- NaCl-type lanthanum monotelluride: PW91 density of states within about 0.2 eV of the Fermi level 0.727 states/eV per atom, mean Fermi velocity 6.157 10⁵ m/s
- Zr3NbC4 (R-3m), -1% biaxial strain in the (0001) plane: WC density of states within about 0.2 eV of the Fermi level 0.272 states/eV per atom
- Fe3Ge (Pm-3m): BLYP density of states within about 0.2 eV of the Fermi level 0.700 states/eV per atom, mean Fermi velocity 2.648 10⁵ m/s, spin polarisation near the Fermi level -57.63 %, largest spin moment on one atom 2.132 μB; vs experimental value: ordered moment = 2.2 μB (for Fe, magnetization and Mossbauer spectroscopy)
- V3WC4 (Pm-3m): rSCAN density of states within about 0.2 eV of the Fermi level 0.522 states/eV per atom
- FeNi2 (I4/mmm): DFT (PBE) density of states within about 0.2 eV of the Fermi level 0.775 states/eV per atom, mean Fermi velocity 3.853 10⁵ m/s, spin polarisation near the Fermi level -55.48 %, largest spin moment on one atom 2.561 μB
- TaRuRhCo (Pmmm): r²SCAN+rVV10 density of states within about 0.2 eV of the Fermi level 0.823 states/eV per atom, mean Fermi velocity 4.010 10⁵ m/s
- ordered Ga2S1.5Se1.5 (P2/m): optB86b-vdW (remark: doubtful) density of states within about 0.2 eV of the Fermi level 0.142 states/eV per atom
- Cu2In5 (I4/mmm), at 8 GPa: optB88-vdW density of states within about 0.2 eV of the Fermi level 0.399 states/eV per atom
- Ru3Co (P-6m2), +2% biaxial strain in the (0001) plane: SCAN density of states within about 0.2 eV of the Fermi level 1.185 states/eV per atom, mean Fermi velocity 3.531 10⁵ m/s
- BaWSb2 (I4/mmm), on the lattice of BaCrSb2: DFT (PBE) (remark: doubtful) density of states within about 0.2 eV of the Fermi level 0.435 states/eV per atom
- corundum-type vanadium(III) oxide (R-3c): DFT (PBE) (remark: doubtful) density of states within about 0.2 eV of the Fermi level 0.319 states/eV per atom, spin polarisation near the Fermi level 41.68 %
- FeGa2Te4 (P-42m): DFT (r2SCAN) (remark: not the ground state) density of states within about 0.2 eV of the Fermi level 0.035 states/eV per atom, spin polarisation near the Fermi level -30.58 %, largest spin moment on one atom 3.247 μB
- Cu2In (P63/mmc), on the lattice of Au2In: DFT-LDA density of states within about 0.2 eV of the Fermi level 0.309 states/eV per atom
- SrCoNO2 (P4/mmm): revPBE density of states within about 0.2 eV of the Fermi level 0.719 states/eV per atom, spin polarisation near the Fermi level -34.85 %, largest spin moment on one atom 0.403 μB
- ordered TiS0.5Se1.5, ultrathin sheet, +0.75% uniaxial strain in its plane, at right angles to a shortest lattice vector: DFT (r2SCAN) (remark: doubtful) density of states within about 0.2 eV of the Fermi level 0.189 states/eV per atom
- elemental silver (Ag) (Im-3m): DFT (PBE) (remark: doubtful) density of states within about 0.2 eV of the Fermi level 0.289 states/eV per atom
- ordered Na0.5Li0.5Te (P63/mmc): DFT (PBEsol) (remark: doubtful) density of states within about 0.2 eV of the Fermi level 0.061 states/eV per atom
- Ir2Cu (I4/mcm), on the lattice of Co2Cu: DFT (PBE) density of states within about 0.2 eV of the Fermi level 1.256 states/eV per atom
- cubic MoC (Fm-3m), at 10 GPa: DFT (r2SCAN) density of states within about 0.2 eV of the Fermi level 0.592 states/eV per atom, mean Fermi velocity 6.328 10⁵ m/s, enthalpy relative to the NiAs type structure 127.9 meV/atom
- cerium tritelluride (CeTe3), ultrathin sheet, +1% biaxial strain in its plane: r²SCAN+rVV10 (remark: doubtful) density of states within about 0.2 eV of the Fermi level 0.453 states/eV per atom, spin polarisation near the Fermi level 55.90 %
- TaSi2C3 (P3m1): DFT-LDA density of states within about 0.2 eV of the Fermi level 0.343 states/eV per atom
- La3Hg (P63/mmc): DFT (PBE) density of states within about 0.2 eV of the Fermi level 1.255 states/eV per atom
- WNbS4 (P-6m2): DFT-LDA density of states within about 0.2 eV of the Fermi level 0.415 states/eV per atom
- Ba2ScRuO6 (Fm-3m): DFT (PBEsol) density of states within about 0.2 eV of the Fermi level 0.259 states/eV per atom, spin polarisation near the Fermi level 26.05 %, largest spin moment on one atom 1.707 μB; vs experimental value: ordered moment = 2.04 μB (for Ru, 3 K, neutron powder diffraction)
- B2 TaRu (Pm-3m): optB88-vdW density of states within about 0.2 eV of the Fermi level 1.537 states/eV per atom
- NbMoCSi (P3m1), on the lattice of WMoCSi: DFT (PBEsol) density of states within about 0.2 eV of the Fermi level 0.708 states/eV per atom, mean Fermi velocity 2.714 10⁵ m/s, Drude plasma energy (mean over directions) 3.730 eV, Drude plasma energy (in the basal plane) 3.642 eV, Drude plasma energy (along c) 3.901 eV, resistivity times mean free path, ρλ (mean over directions) 10.76 10⁻¹⁶ Ω m²
- Ag3Cu3Sn2 (Pmm2), -1% biaxial strain in the (001) plane: DFT (PBEsol) density of states within about 0.2 eV of the Fermi level 0.270 states/eV per atom, mean in-plane stress, positive in tension -1.151 GPa
- PbSi4CGe4 (Imm2), +1% biaxial strain in the (001) plane: DFT (r2SCAN) (remark: doubtful) density of states within about 0.2 eV of the Fermi level 0.117 states/eV per atom
- CoNiAl2 (P4/mmm), +1.5% shear strain between [100] and [001]: PW91 density of states within about 0.2 eV of the Fermi level 0.459 states/eV per atom, mean Fermi velocity 4.896 10⁵ m/s, spin polarisation near the Fermi level 20.17 %, largest spin moment on one atom 0.528 μB
- GaAl (R-3m): DFT (r2SCAN) density of states within about 0.2 eV of the Fermi level 0.374 states/eV per atom, mean Fermi velocity 14.88 10⁵ m/s
- ytterbium (Yb) (Fm-3m): PBEsol+SOC density of states within about 0.2 eV of the Fermi level 3.573 states/eV per atom, mean Fermi velocity 0.862 10⁵ m/s
- ordered Co2Ge0.5Si0.5 (P-6m2), on the lattice of Pd4GeSi: DFT (PBE) density of states within about 0.2 eV of the Fermi level 1.740 states/eV per atom, spin polarisation near the Fermi level -67.08 %, largest spin moment on one atom 1.639 μB